First-principles data

Neutral Cu at an interstitial site (Cuᵢ) in ordered Ge₂.₅Si₀.₅N₄ (space group I-4, #82) (28-atom host supercell, chemical potentials taken from the elemental phases) was studied in DFT-PBEsol, where its E_form equals 5.83 eV.

Within PBE0@PBE, a HfSnS₄(110) slab (space group Imma, #74) (film thickness 7.8 Å) is found to have a theoretical band gap of 2.52 eV.

YRu₃B₂ (space group P6/mmm, #191) was studied in DFT-PBEsol, where its electronic density of states near the Fermi level (within about 0.4 eV) equals 0.651 states/eV per atom.

an α-Zr(0001) slab (film thickness 12.8 Å) was studied in DFT (LDA) (remark: doubtful: it includes the strain energy of another functional's geometry), where its E_surf equals 1.82 J/m². As measured, Zr (α (hcp), P63/mmc) has a mean surface energy of 1.9 J/m².

A neutral missing O atom (VO) (site 4 of 5) in a sheet of Nb₂O₅ (in the oxygen-rich limit, using a cell of 28 atoms) was studied in DFT-PBEsol, where its E_form equals 5.07 eV.

Within DFT (r2SCAN), As-site Se (SeAs) (site 2 of 2) in Al₃NPAs (space group P3m1, #156) (substituted fraction x = 1/8) (remark: doubtful: the moment doesn't fit the electron count, so bands are partly filled on this k-mesh) is found to have a net magnetic moment of the simulation cell (spin only) of 0.778 μB and a largest on-site spin moment of 0.123 μB.

A neutral Sb-on-As antisite (SbAs) in In₃Sb₂As (space group P2₁, #4) (24-atom host supercell, chemical potentials taken from the elemental phases) was studied in r²SCAN+SOC (remark: doubtful: it includes the strain energy of another functional's geometry), where its E_form equals 0.16 eV.

The (11-20) surface of PbSnSSe (space group R3m) (6.4 Å film) was studied in DFT (LDA) (remark: doubtful: it includes the strain energy of another functional's geometry), where its E_surf equals 0.51 J/m².

MnFeCl₄ (space group C2/m, #12) was studied in DFT (LDA), where its V/N equals 19.6 A^3/atom.

The (110) surface of Sc2YN3 (space group I4/mmm) (6.9 Å film) was studied in DFT-PBEsol, where its E_surf equals 1.13 J/m².

Within DFT (LDA), Zn-site Ga (GaZn) in zinc-blende ZnSe (space group F-43m, #216) (substituted fraction x = 1/16) is found to have a largest on-site spin moment of 0.279 μB.

Within MACE-MPA-0+D3(BJ) (machine-learned potential), a 2D slab of Sc₂Sb₂SeTe₅ (space group Cm, #8) (layer count 2) is found to have a cleavage energy of 0.50 J/m².

Within DFT-PBEsol, Ti₃VSi₈ (space group C222, #21) is found to have an electronic density of states near the Fermi level (within about 0.4 eV) of 0.314 states/eV per atom.

a CaMgGe₂Si₂(11-20) slab (space group R3m, #160) (film thickness 3.8 Å) was studied in PET-OMat-S (machine-learned potential), where its E_surf equals 0.67 J/m².

Within vdW-DF-cx, a neutral H interstitial in AgInI4 (space group P2/m) (24-atom cell, from the pure elements) (remark: doubtful: it includes the strain energy of another functional's geometry) is found to have an E_form of 0.97 eV.

Within DFT-PBE, ZnCdHg₂S₃Se (space group Pmm2, #25) is found to have a transverse elastic wave velocity in the polycrystal of 1.726 km/s and a θ_D from elastic constants of 195.6 K.

delta-WC was studied in SevenNet-l3i5 (machine-learned potential), where its V/N equals 10.6 A^3/atom. In the lab, it shows a volume of 10.38 Å³/atom (diffraction).

Within optB88-vdW, Se-site P (PSe) (site 1 of 3) in PdTeSe (space group P3m1, #156) (substituted fraction x = 1/12) is found to have an electronic density of states near the Fermi level (within about 0.4 eV) of 0.462 states/eV per atom.

Ag substituting for Mg in MgY2C2 (space group P-6m2) (1 in 7) was studied in MACE-MPA-0 (machine-learned potential), where its substitution energy E_sub equals 0.51 eV.

Within PBEsol+D3(BJ), the (11-20) surface of K4SeTe (space group R-3m) (11.1 Å film) is found to have an electron affinity of 1.94 eV.

A 2D slab of 2H-WS₂ (layer count 2) was studied in DFT (LDA), where its electron affinity equals 4.17 eV. In experiments on WS2 (R3m), the electron affinity is 3.62 eV (film, 1 layer, inverse photoemission with UPS).

Sc₂BC₂ (space group I4/mmm, #139) was studied in DFT (LDA), where its electronic density of states near the Fermi level (within about 0.2 eV) equals 0.385 states/eV per atom.

Within PBE+D3(BJ), a 2D slab of Y₂Se₃ (space group R-3m, #166) (layer count 2) is found to have an electron affinity of 4.71 eV.

ordered AlP₀.₄As₀.₆ (space group R3m, #160) was studied in hybrid DFT (HSE06), where its theoretical smallest valence-to-conduction band gap at the same k-point equals 2.834 eV.

wurtzite ZnS was studied in DFT-PBEsol, where its lattice parameter a equals 3.783 Å, its unit-cell edge length c equals 6.211 Å, its calculated density equals 4.203 g/cm3, its ⟨d_NN⟩ equals 2.320 Å and its Zn–neighbour distance averaged over the 4 closest atoms equals 2.321 Å. In experiments on it, a = 3.814, c = 6.257 Å (wurtzite) and the density is 4.09 g/cm³ (wurtzite 2H, X-ray density).

A (001) film of Ru (about 9 Å thick) was studied in DFT-PBE, where its electronic density of states near the Fermi level (within about 0.2 eV) equals 1.476 states/eV per atom.

Within SevenNet-l3i5 (machine-learned potential), a neutral Si vacancy in Sc4Ir7Si6 (space group Im-3m) (34-atom cell, from the pure elements) is found to have an E_form of 2.58 eV.

an α′-CoFe(110) slab (film thickness 9.9 Å) was studied in DFT-PBEsol, where its workfunction equals 5.02 eV.

an alpha-Pt₂Si(100) slab (film thickness 5.9 Å) was studied in DFT-PBEsol, where its E_surf equals 1.79 J/m².

Within rev-vdW-DF2, Si-site Ga (GaSi) (next to 3 Si and 1 Sn) in ordered Si₀.₅Ge₀.₂₅Sn₀.₂₅ (space group P3m1, #156) (25% Ga-doped) is found to have an electronic density of states near the Fermi level (within about 0.4 eV) of 0.222 states/eV per atom.

Within MACE-MPA-0 (machine-learned potential), ScVGe₄ (space group F222, #22) is found to have a formation energy per atom of -0.27 eV/atom.

Pd₆TeSe₅ (space group R32, #155) was studied in AM05 (remark: doubtful: it includes the strain energy of another functional's geometry), where its formation energy per atom equals -0.29 eV/atom.